Calculated properties

Crystal; Symmetry; System; observed; Functional; Result
rhombohedral ZnIn2GeO6; R3; -0.8% strain applied along the [0001] axis; -; DFT-HSE06; "a 5.280 Å; unit-cell parameter c 13.89 Å; crystal density 6.888 g cm⁻³; mean nearest-neighbor separation 1.961 Å; shortest bond length from In to its first coordination sphere 2.110 Å; maximum first-shell bond length around indium 2.244 Å"
tetragonal Na2AlH5 (sodium aluminum hydride); P4/mmm; -; -; DFT-r2SCAN; "a 5.339 Å; unit-cell parameter c 3.384 Å; crystal density 1.343 g cm⁻³; mean nearest-neighbor separation 1.923 Å"
tetragonal Li2ZnGeS4; I-42m; -; Li2ZnGeS4 (α, orthorhombic): density = 2.922 g/cm³ (X-ray density); DFT-HSE06; "a 5.286 Å; unit-cell parameter c 11.32 Å; crystal density 2.941 g cm⁻³; mean nearest-neighbor separation 2.284 Å"
cubic SnS2 (tin sulfide); Fd-3m; at 3 GPa; SnS2 (P-3m1) at ambient pressure: density = 4.5 g/cm³ (288 to 298 K); DFT-HSE06; "a 10.21 Å; crystal density 4.566 g cm⁻³; mean nearest-neighbor separation 2.542 Å; shortest bond length from Sn to its first coordination sphere 2.542 Å; maximum first-shell bond length around tin 2.542 Å; ΔV/V0 -5.809 %"
tetragonal GeSiC; I-4m2; (001)-plane biaxial strain: +3%; -; DFT-r2SCAN; "a 3.484 Å; unit-cell parameter c 14.37 Å; crystal density 4.292 g cm⁻³; mean nearest-neighbor separation 2.066 Å; shortest bond length from C to its first coordination sphere 2.010 Å; maximum first-shell bond length around carbon 2.058 Å"
monoclinic C22H18B2; P21/c; at 2 GPa; -; HSE06+D3; "a 3.765 Å; lattice constant b 9.934 Å; unit-cell parameter c 18.50 Å; crystal density 1.459 g cm⁻³; mean nearest-neighbor separation 1.165 Å; shortest bond length from H to its first coordination sphere 1.080 Å"
tetragonal BaLaTi2O6 (barium lanthanum titanium oxide); P4/mmm; -; -; DFT-r2SCAN; "a 3.974 Å; unit-cell parameter c 7.907 Å; crystal density 6.222 g cm⁻³; mean nearest-neighbor separation 2.134 Å; shortest bond length from Ti to its first coordination sphere 1.953 Å; maximum first-shell bond length around titanium 2.001 Å"
cubic AsTe; Fm-3m; -; -; DFT-r2SCAN; "a 5.904 Å; crystal density 6.538 g cm⁻³; mean nearest-neighbor separation 2.952 Å; shortest bond length from As to its first coordination sphere 2.952 Å; maximum first-shell bond length around arsenic 2.952 Å"
A15 Cr3Ge; -; -0.5% strain applied along the [111] axis; "unstrained Cr3Ge (Pm-3n): a = 4.631 Å (powder); unstrained Cr3Ge (cubic, Pm-3n): density = 7.68 g/cm³"; DFT-r2SCAN; "a 4.536 Å; crystal density 8.137 g cm⁻³; mean nearest-neighbor separation 2.334 Å; shortest bond length from Ge to its first coordination sphere 2.532 Å; maximum first-shell bond length around germanium 2.539 Å; average Poisson strain 0.137 %"
parkerite-type Pd3Bi2Se2; -; +1.5% strain applied along the [001] axis; Pd3Bi2Se2 (C2/m): a = 11.748, b = 8.433, c = 8.422 Å (293 K, X-ray powder diffraction, on the paper's own axes); DFT-r2SCAN; "a 11.94 Å; lattice constant b 8.493 Å; unit-cell parameter c 8.611 Å; crystal density 9.464 g cm⁻³; mean nearest-neighbor separation 2.577 Å; shortest bond length from Bi to its first coordination sphere 2.798 Å"
hexagonal HfTiGe (hafnium titanium germanide); P-62m; +1% strain applied along the [11-20] axis; -; DFT-r2SCAN; "a 7.059 Å; unit-cell parameter c 3.671 Å; crystal density 9.350 g cm⁻³; mean nearest-neighbor separation 2.675 Å; shortest bond length from Ti to its first coordination sphere 2.552 Å; maximum first-shell bond length around titanium 2.710 Å"
rhombohedral Sr3In2O4Te2; R-3m; at 6 GPa; -; rVV10; "a 3.602 Å; unit-cell parameter c 56.08 Å; crystal density 6.417 g cm⁻³; mean nearest-neighbor separation 2.636 Å; shortest bond length from Sr to its first coordination sphere 2.511 Å; maximum first-shell bond length around strontium 2.548 Å"
tetragonal CuPN2; I-42d; -; a = 4.503, c = 7.616 Å (powder X-ray diffraction); DFT-HSE06; "a 4.483 Å; unit-cell parameter c 7.620 Å; crystal density 5.315 g cm⁻³; mean nearest-neighbor separation 1.757 Å; shortest bond length from N to its first coordination sphere 1.637 Å; maximum first-shell bond length around nitrogen 1.637 Å"
Nb4Ga3; P6/mmm; -; -; DFT-r2SCAN; "a 5.138 Å; unit-cell parameter c 5.019 Å; crystal density 8.404 g cm⁻³; mean nearest-neighbor separation 2.614 Å; shortest bond length from Ga to its first coordination sphere 2.569 Å; maximum first-shell bond length around gallium 2.915 Å"
tetragonal Lu2BiO2 (lutetium bismuth oxide); I4/mmm; at 8 GPa; Lu2BiO2 (ThCr2Si2 type, I4/mmm) at ambient pressure: a = 3.806, c = 13.023 Å (polycrystal, oxygen-deficient, nominal Lu2O0.7Bi2.0, powder XRD Rietveld); DFT-r2SCAN; "a 3.715 Å; unit-cell parameter c 12.72 Å; crystal density 11.18 g cm⁻³; mean nearest-neighbor separation 2.395 Å; shortest bond length from O to its first coordination sphere 2.155 Å; maximum first-shell bond length around oxygen 2.155 Å"
orthorhombic NaLi4CrO4 (sodium lithium chromium oxide); Pmmn; -; -; PBE+U; "a 6.539 Å; lattice constant b 7.419 Å; unit-cell parameter c 4.666 Å"